Computed values

crystal & space group & case & method & remark & result & lab value \\
\hline
SnCu3 & P6_3/mmc & neutral V_Cu, 24-atom supercell, Sn-rich conditions & MACE-MPA-0 (machine-learned potential) & - & ΔEf 0.31 eV & - \\
demicheleite-(I) (BiSI) & - & (010) facet, thickness t = 8.3 Å & DFT (LDA) & doubtful: it includes the strain energy of another functional's geometry & surface formation energy 0.41 J m-2 & - \\
Y2GeI2 & R-3m & 2D sheet, 2-layer-thick film & PBE+D3(BJ) & - & electron affinity χ 4.37 eV & - \\
rocksalt TaC & - & (001) facet, thickness t = 4.4 Å & DFT (PBEsol) & - & E_vac − EF 3.37 eV & work function = 4.3 eV ((001) face, experiment quoted from Aizawa) \\
perovskite MgKF3 & - & neutral V_Mg, 40-site supercell, all Δμ = 0 relative to the elemental phases & DFT (PBE) & doubtful: it includes the strain energy of another functional's geometry & ΔEf 12.62 eV & - \\
antifluorite Li2Se & Fm-3m & (111) surface, 10.3 Å film & PBE0@PBE & - & calculated Eg (direct) 4.726 eV & - \\
GeCr2SiTe6 & R3 & - & MACE-MPA-0+D3(BJ) (machine-learned potential) & - & E_f -0.18 eV per atom & - \\
AlAg & R-3m & neutral Ag_Al, 32-atom supercell, Ag-rich conditions & DFT (PBEsol) & - & ΔEf -0.23 eV & - \\